klockmannite CuSe (space group P6₃/mmc), ε_[0001] = -2%, uniaxial; PBE+D4; density of states within about 0.4 eV of the Fermi level 0.350 states/eV per atom
NaBiCl₄, nanosheet; r2SCAN; ionization potential 7.76 eV
Hf₂Nb₂TiC₅ (space group I4mm), at 8 GPa; LDA (VWN); density of states within about 0.2 eV of the Fermi level 0.279 states/eV per atom
Ti₄Si₃Ge (space group P2/m); PET-MAD-S 1.6 (machine-learned potential); formation energy -0.52 eV/atom
ZnSiN₂ (space group R3m), -1.6% (0001) biaxial strain; PBEsol; lowest optical phonon at the zone centre (negative if imaginary) 161.1 cm⁻¹
CuScO₂ (space group P4/mmm); PBE+U; calculated band gap 0.00 eV [measured: CuScO2 (phase not stated): band gap = 3.5 eV]
ZnGeO₂ (space group Cmc2₁); MACE-MPA-0 (machine-learned potential); formation energy -1.25 eV/atom
RuPdSi4 (space group R-3m), +0.5% biaxial strain in the (0001) plane; PBE; density of states within about 0.4 eV of the Fermi level 0.355 states/eV per atom; energy relative to the unstrained cell 0.368 meV/atom; mean in-plane stress, positive in tension 0.767 GPa
SnSiO₄ (space group I4₁md), +2.4% (001) biaxial strain; r2SCAN; calculated smallest direct gap 3.083 eV
Li₃Au (space group Fm3̄m); PBEsol; bulk modulus 38 GPa
KNaMgF₄ (space group I4mm), -1.2% (001) biaxial strain; HSE06@PBE; calculated smallest direct gap 8.606 eV
MnSi (space group P2₁3), in the MnGe lattice; PBE; magnetic moment 0.98 μB/atom [measured: unstrained MnSi (B20, P213): saturation moment per atom = 0.2 μB (spontaneous moment per Mn; helimagnetic in zero field)]
cubic double perovskite Cs₂AgSbI₆; PBE; hole mass (harmonic mean over directions) 0.331 m_e
ZrSi5N8 (space group F-43m); GFN1-xTB (tight binding); shear modulus (Hill average) 98.94 GPa; Young's modulus (Hill average) 257.3 GPa; elastic constant C11 330.4 GPa; elastic constant C12 156.7 GPa; elastic constant C44 107.9 GPa
Ta₂Nb₂AsP₃ (space group Pmm2), ε_[100] = +2.4%, uniaxial; r2SCAN+rVV10 (remark: doubtful: the k-mesh, or the interpolation on it, may be too coarse); density of states within about 0.2 eV of the Fermi level 0.107 states/eV per atom
layered LiCoO2 (space group R-3m), +3% uniaxial strain along [0001]; r2SCANh; calculated smallest direct gap 3.441 eV
Ga₃AlO₆ (space group Cm), ε_[100] = +2.4%, uniaxial; r2SCAN; calculated smallest direct gap 3.327 eV [measured: Al0.5Ga1.5O3 (alloy, monoclinic beta, C2/m): band gap = 5.15 eV (film, XPS energy loss onset)]
Mn2Fe2N (space group Pmma); MACE-MPA-0 (machine-learned potential); formation energy -0.14 eV/atom
Al4TeSe2S (space group P3m1); HSE06@PBE; calculated smallest direct gap 1.948 eV
hexagonal GeSb₄Te₇ (space group P3̄m1), +2.4% (0001) biaxial strain; rev-vdW-DF2; lowest optical phonon at the zone centre (negative if imaginary) -34.35 cm⁻¹
SiSn (space group Pmma), -2.4% (001) biaxial strain; LDA (remark: doubtful); lowest optical phonon at the zone centre (negative if imaginary) 43.11 cm⁻¹
TaNbN₂ (space group P321); PBEsol; volume 11.2 Å³/atom
La₅N₄Sb (space group C2/m); PET-MAD-S 1.6 (machine-learned potential); lowest optical phonon at the zone centre (negative if imaginary) 44.49 cm⁻¹
Li7TaO6 (space group R3), +1.5% uniaxial strain along [0001]; PET-MAD-S 1.6 (machine-learned potential); energy relative to the unstrained cell 0.958 meV/atom; uniaxial stress, positive in tension 2.253 GPa
cubic SrTiO₃ (space group Pm3̄m); GW (G₀W₀@PBEsol); calculated band gap 3.37 eV [measured: band gap = 3.25 eV (perovskite, ellipsometry)]
51R-SiC, -1% (0001) biaxial strain; SevenNet-0 (machine-learned potential); energy relative to the unstrained cell 3.261 meV/atom; mean in-plane stress, positive in tension -5.070 GPa
Hf₂ZrO₆ (space group P3̄m1), at 5 GPa; HSE06@PBE; calculated smallest direct gap 5.633 eV
SiO₂ (space group Pna2₁), +1.6% axial strain along [001] at fixed cross-section; HSE06@PBE; calculated band gap 7.48 eV [measured: unstrained SiO2 (phase not stated): band gap = 9.0 eV (indirect)]
Sc₂InGaO₆ (space group R3), -2% (112̄0) biaxial strain; PBEsol; calculated band gap 3.75 eV
CoNiCuAl (space group I-4m2); LAK; density of states within about 0.2 eV of the Fermi level 0.625 states/eV per atom; mean Fermi velocity 4.940 10⁵ m/s; spin polarisation near the Fermi level -49.16 %; largest spin moment on one atom 1.724 μB
CoNi₂Si₆ (space group Immm), -1% (001) biaxial strain; PBEsol; lattice constant a 3.744 Å; lattice constant b 5.279 Å; lattice constant c 11.43 Å; density 5.069 g/cm³; mean distance to the nearest neighbour 2.293 Å; shortest distance from Si to its first shell of neighbours 2.289 Å
ε-FeSi, -1% (111) biaxial strain; PBEsol; energy relative to the unstrained cell 3.678 meV/atom; mean in-plane stress, positive in tension -5.299 GPa